As measured, C10H4N4S4 (P21/c) at ambient pressure has an optical gap of 2.61 eV (powder, diffuse reflectance). We ran HSE06+D3 on C₁₀H₄N₄S₄ (space group P2₁/c, monoclinic) (at 2 GPa) and found that its computed smallest direct gap is 2.318 eV.

We ran B1WC on BaMgAg₂Nb₂O₈ (space group P3̄, trigonal) (on the lattice of BaMgAg2As2O8) and found that its computed smallest direct gap is 4.417 eV.

When ordered AlP₀.₄As₀.₄Sb₀.₂ (space group C2, monoclinic) is calculated with hybrid DFT (HSE06), the computed smallest direct gap is 2.227 eV.

When ordered Cd₀.₂₅Zn₀.₇₅S₀.₅Se₀.₅ (space group Cmm2, orthorhombic) is calculated with SOGGA11-X, the computed smallest direct gap is 4.258 eV.